Simulation summary

r2SCAN gives orthorhombic ordered LaP0.75Sb0.25 in Cmmm, #65 a heat of formation of -1.7 eV per atom.
PBEsol gives hexagonal Au2ScHgSi2 in P-6m2, #187 a frequency of the lowest Γ-point optical mode (negative values denote imaginary frequencies) of 71.41 cm-1.
GW (G0W0@r²SCAN) predicts that wurtzite ZnTe (-1.2% biaxial strain in the (0001) plane) has a calculated bandgap energy of 2.5 eV. In experiments on ZnTe (P63mc), the band gap is 2.3 eV (nanostructure, micro-photoluminescence of single nanowires at room temperature).
vdW-DF2 predicts that wurtzite ZnS in P63mc (+2% biaxial strain in the (10-10) plane) has a volume per atom of 22 A^3/atom. Experimentally, unstrained ZnS (P63mc) has a volume of 19.81 Å³/atom (diffraction).
r2SCAN gives tetragonal In2Cu2AuPdZr2 in P-4m2, #115 a heat of formation of -0.5 eV per atom.
PBEsol on HSE06 bands+SOC predicts that Sc2S2Te in Immm (+4.5% biaxial strain in the (100) plane) has an electron mobility (directional average, 300 K) of 34.91 cm²/Vs, an average in-plane electron mobility at 300 K (strain plane) of 36.80 cm²/Vs, a 300 K electron mobility, perpendicular to the plane of strain of 31.15 cm²/Vs, a p-type carrier mobility at 300 K (orientational average) of 99.88 cm²/Vs, an average hole mobility in the strained plane at 300 K of 47.54 cm²/Vs and a μh,⊥ (⊥ to strained plane, T = 300 K) of 204.6 cm²/Vs.
HSE06 predicts that BaZn4GeSi2 in P4/mmm has a volume per atom of 20 A^3/atom.
r²SCAN+D3(BJ) gives trigonal InSnPSe in P3m1, #156 a harmonic mean of the directional hole effective masses of 0.157 mₑ.
r2SCAN predicts that tetragonal RbFr2H3 in I4/mmm, #139 (-1% biaxial strain in the (100) plane) has a unit-cell parameter c of 18.81 angstrom, a calculated density of 4.679 g cm⁻³, a mean NN distance of 3.053 angstrom, a shortest bond length from Rb to its first coordination sphere of 2.961 angstrom, a d_max from Rb to its first coordination shell of 3.176 angstrom and a strain component in the direction normal to (100) of 0.486 %.
LDA predicts that trigonal ordered SnS0.5Se1.25Te0.25 in P3m1, #156 has a heat of formation of -0.3 eV per atom.
PET-OMAD-S (machine-learned potential) predicts that rhombohedral ordered Ga0.5Al0.5As0.75P0.25 in R3m, #160 has a directionally averaged lattice thermal conductivity κL at 300 K of 27.91 W m-1 K-1, a κL perpendicular to c at 300 K of 31.94 W m-1 K-1 and a Tr(κL)/3 at 300 K with zero isotopic mass variance of 28.24 W m-1 K-1.
HSE12s predicts that Rb2LiIrCl6 in I4/m (remark: doubtful; without LO-TO splitting) has an ω_max(Γ) of 340 cm-1.
SCAN+rVV10 gives rhombohedral SnCdPb2Se4 in R3m, #160 (+0.8% uniaxial strain along [0001]) an elastic strain energy of 0.238 meV per atom and a uniaxial stress (tension positive) of 0.428 GPa.
r2SCAN predicts that tetragonal ZnPd2V in P4/mmm, #123 has a frequency of the lowest Γ-point optical mode (negative values denote imaginary frequencies) of 105.9 cm-1.
PBEsol predicts that Au (+3% uniaxial strain along [001]) has a bulk resistivity at room temperature of 2 micro-ohm cm. As measured, unstrained Au (Fm-3m) has a resistivity of 2.4 μΩ cm (bulk value).
vdW-DF-C09 gives tetragonal ordered Hf0.5Ti0.5PdCuAl in P-4m2, #115 a calculated bandgap energy of 0.0 eV.
PBEsol gives CdZnSeTe in P3m1 a frequency of the lowest Γ-point optical mode (negative values denote imaginary frequencies) of 21.95 cm-1.
DD-r²SCANH predicts that monoclinic PSeCl in P21/m, #11 has a calculated smallest valence-to-conduction band gap at the same k-point of 1.174 eV.
r²SCAN+rVV10 predicts that tetragonal Co3Ni2Ag in P4/mmm, #123 has a near-Fermi-level density of states (DOS, window half-width ≈ 0.2 eV) of 0.650 states/eV per atom, a degree of spin polarisation around EF of -61.55 % and a largest single-site spin moment (m_max) of 1.990 Bohr magnetons.
HSE12s gives rhombohedral PtLa2Ba in R3m, #160 a frequency of the lowest Γ-point optical mode (negative values denote imaginary frequencies) of 26.82 cm-1.
PBEsol gives tetragonal PdRh3Y4 in P4/mmm, #123 a bulk resistivity at room temperature of 10 micro-ohm cm.
r²SCAN+rVV10 predicts that trigonal In2GeSb2Te7 in P-3m1, #164 has a volume per atom of 31 A^3/atom.
r²SCAN+rVV10 predicts that orthorhombic PdNiV4 in Cmmm, #65 (+3% biaxial strain in the (001) plane) has a near-Fermi-level density of states (DOS, window half-width ≈ 0.2 eV) of 1.066 states/eV per atom, an elastic strain energy of 11.96 meV per atom and an avg. in-plane stress (+ = tension) of 5.125 GPa.
PET-MAD-S 1.6 (machine-learned potential) gives monoclinic AgBSe2 in Cc, #9 (at 4 GPa) a volume per atom of 20 A^3/atom.